Simulation summary

compound	symmetry	case	functional	remark	result	expt.
CdI2-type hafnium diselenide	-	+4.5% [11̄00] uniaxial strain, lateral dimensions fixed	r2SCAN+rVV10	-	directionally averaged hole effective mass (harmonic mean) 0.600 mₑ; strain energy 18.68 meV/atom; uniaxial tensile stress (negative in compression) 5.178 GPa	-
Ir₂Si	#225	-	r2SCAN-L	-	near-Fermi-level density of states (DOS, window half-width ≈ 0.2 eV) 0.844 states/eV per atom; average vF 6.312 10⁵ m/s	-
Sr₃MoO₆	#12	[010] axis strained uniaxially by -0.75%	hybrid DFT (HSE06)	-	maximum distance from Mo to its first-shell neighbors 1.917 Å; average lateral strain 0.206 %	-
Cu2Sb-type MnAlGe	P4/nmm	-2.25% biaxial strain in the (001) plane	PBEsol+SOC	-	near-Fermi-level density of states (DOS, window half-width ≈ 0.2 eV) 0.501 states/eV per atom; largest single-site spin moment (m_max) 1.900 μ_B; maximum magnitude of the site-projected orbital moment 0.020 μ_B	unstrained MnAlGe (Cu2Sb type, P4/nmm): ordered moment 1.7 μB (for Mn, M(I) site)
MnIr₄CuGe₂	#123	-	DFT-PBEsol	not the ground state; doubtful	magnetic moment per atom 0.00 μB per atom	-
SrMgAl₄	#216	-	DFT (r2SCAN)	-	incompressibility 57 GPa	-
CsHgTlCl₆	#149	[112̄0] axis strained uniaxially by +3%	HSEsol	-	computed smallest direct gap 3.215 eV	-
In₄GaP₄Bi	#160	(0001) in-plane biaxial strain of -2%	DFT (r2SCAN)	-	out-of-plane strain ε⊥ for the (0001) orientation 1.543 %	-
CuGaO2	C2	C2 order	DFT-PBEsol	-	formation energy from the elements -1.19 eV per atom	-
WIr₂Co	#40	-	HSEsol+SOC	-	cell volume per atom 13.1 Å³/atom	-
HfGaS₂	#166	-	hybrid DFT (HSE06)	-	near-Fermi-level density of states (DOS, window half-width ≈ 0.2 eV) 0.345 states/eV per atom; average vF 6.856 10⁵ m/s	-
Cs₂NaAlI₆	#164	-	PET-OMat-S (machine-learned potential)	-	formation energy from the elements -1.26 eV per atom	-
potassium hexafluorobismuthate	#148	-	hybrid DFT (HSE06)	-	computed smallest direct gap 5.484 eV; G_VRH 5.10 GPa; modulus of elasticity (Hill average) 13.40 GPa; elastic stiffness constant C11 22.66 GPa; elastic stiffness constant C12 11.96 GPa; elastic stiffness constant C13 5.69 GPa	-
HfGe2Si3N8	Cc	-	GAM	-	electron band mass 0.43 mₑ	-
C₂H₁₂B₂N₂	#14	-	TASK	-	electron band mass 1.61 mₑ	-
Cu₃BrI₂	#44	-	DFT-PBEsol	-	formation energy from the elements -0.30 eV per atom	-
Rh₃Co₁₃	#35	-	DFT-PBEsol	-	near-Fermi-level density of states (DOS, window half-width ≈ 0.4 eV) 1.149 states/eV per atom; degree of spin polarisation around EF -23.78 %; largest single-site spin moment (m_max) 1.670 μ_B	-
C₈H₁₂O₄	#2	at 4 GPa	optB88-vdW	-	computed energy band gap 3.10 eV	-
Ag3NbSeTe3	Ima2	-	hybrid DFT (HSE06)	-	computed energy band gap 1.78 eV	-
Ba2CoPtN	P4/mmm	at 4 GPa	DFT-PBEsol	-	cell volume per atom 20.8 Å³/atom	-
HfSnO₄	#31	[001] axis strained uniaxially by +2%	DFT-PBEsol	-	cell volume per atom 12.4 Å³/atom	-
Ta₆PtAl₂	#189	-	LDA+SOC	-	near-Fermi-level density of states (DOS, window half-width ≈ 0.2 eV) 0.500 states/eV per atom	-
HfTiCo₂B₆	#12	-	DFT-PBEsol	-	near-Fermi-level density of states (DOS, window half-width ≈ 0.4 eV) 0.273 states/eV per atom	-
rhombohedral LaAlO3	R-3c	-	DFT (LDA)	-	computed energy band gap 3.97 eV	band gap 5.6 eV (single crystal, optical measurement)